DFT results

NbAg2 in P6/mmm, +1.12% shear strain between [0001] and [1-100] by SCAN → calculated bandgap energy 0.00 eV
PtSnU in P$\bar{6}$2m, +1.5% uniaxial strain along [1-100] by HSE06 → calculated bandgap energy 0.00 eV
Ba$_{2}$CuPt in R3m by r2SCAN → E$_{form}$ -0.49 eV atom⁻¹
ordered In$_{0.75}$Al$_{0.25}$P$_{0.75}$As$_{0.25}$ in P3m1 by PBEsol → calculated bandgap energy 0.57 eV
AlGa4NP4 in R3m, -3% biaxial strain in the (0001) plane by HSE06 → calculated E$_{g}$^dir 0.741 eV, E$_{strain}$ 23.69 meV atom⁻¹, mean biaxial stress (tension positive) -7.213 GPa
LaSi$_{2}$SrZn$_{2}$ in C2/m by r2SCAN → calculated bandgap energy 0.00 eV
Cd3STe2 in Imm2 by PBEsol → ρ 5.619 g/cm3, average nearest-neighbor distance 2.625 Å, lattice parameter a 4.438 Å, b-axis lattice constant 13.33 Å, unit cell dimension c 6.239 Å, ⟨d⟩ from the Cd site to its 4 NNs 2.719 Å
ordered TiP$_{0.25}$As$_{0.25}$Sb$_{0.5}$ in P2/m by r2SCAN-L (remark: doubtful: it includes the strain energy of another functional's geometry) → E$_{form}$ -0.75 eV atom⁻¹
C$_{7}$Ge$_{8}$Si in P3m1, +0.8% biaxial strain in the (0001) plane by r2SCAN+rVV10 → (0001) out-of-plane strain -0.121 %
Cr$_{2}$FeO$_{8}$Sr in P$\bar{3}$m1 by PBEsol → incompressibility 75 GPa
wolframite-type gallium tantalate in P2/c by r2SCAN → cell volume per atom 10.7 Å^3/atom
Cr$_{6}$V$_{7}$ in R$\bar{3}$m by MACE-MPA-0 (machine-learned potential) → lowest zone-centre optic mode frequency (negative when imaginary) 95.28 1/cm
rhombohedral cuprous ferrite by HSE06 → calculated bandgap energy 1.42 eV; vs observed: band gap = 1.5 eV (p-type)
C$_{5}$N$_{4}$ in R3c, at 3 GPa by PBEsol+D3(BJ) → calculated E$_{g}$^dir 5.007 eV
ordered TlBr$_{0.8}$I$_{0.2}$ in C2/m by LDA (remark: doubtful: it includes the strain energy of another functional's geometry) → E$_{form}$ -0.88 eV atom⁻¹
CGe$_{4}$Si in P3m1, -3% biaxial strain in the (0001) plane by PET-MAD-S 1.6 (machine-learned potential) → E$_{strain}$ 18.34 meV atom⁻¹, mean biaxial stress (tension positive) -5.491 GPa
Al$_{5}$As$_{4}$In$_{2}$P$_{3}$ in R3m, at 1 GPa by PBEsol → m$_{e}$* 0.33 m0
Li3NbO4 in I4/mmm by TASK → calculated E$_{g}$^dir 2.066 eV
C$_{20}$H$_{12}$As$_{4}$S$_{4}$ in C2/c by PET-MAD-S 1.6+D3(BJ) (machine-learned potential) → cell volume per atom 13.6 Å^3/atom
ordered In$_{0.5}$Ga$_{0.25}$Al$_{0.25}$N in Amm2, -1% uniaxial strain along [100] by HSE06 → lattice parameter a 3.280 Å, b-axis lattice constant 6.622 Å, unit cell dimension c 9.542 Å, ρ 6.127 g/cm3, average nearest-neighbor distance 1.979 Å, min. Ga–1NN distance 1.953 Å
YB12 in Fm-3m by r2SCAN → lattice parameter a 7.492 Å, ρ 3.453 g/cm3, average nearest-neighbor distance 1.801 Å; vs observed: a = 7.5 Å (cubic D2f), density = 3.444 g/cm³ (UB12 type)
HfSiO$_{4}$ (hafnium silicate) in Cmmm, +2.4% biaxial strain in the (010) plane by MACE-MPA-0 (machine-learned potential) → cell volume per atom 10.6 Å^3/atom; vs observed: unstrained HfSiO4 (I41/amd): volume = 10.73 Å³/atom (diffraction)
Xe (xenon) in P6$_{3}$/mmc by r2SCAN+D3(BJ) → incompressibility 3 GPa; vs observed: bulk modulus = 4.3 GPa (hcp, high-pressure phase)
ISe$_{2}$ in C2/m by PET-OMat-S+D3(BJ) (machine-learned potential) → cell volume per atom 30.2 Å^3/atom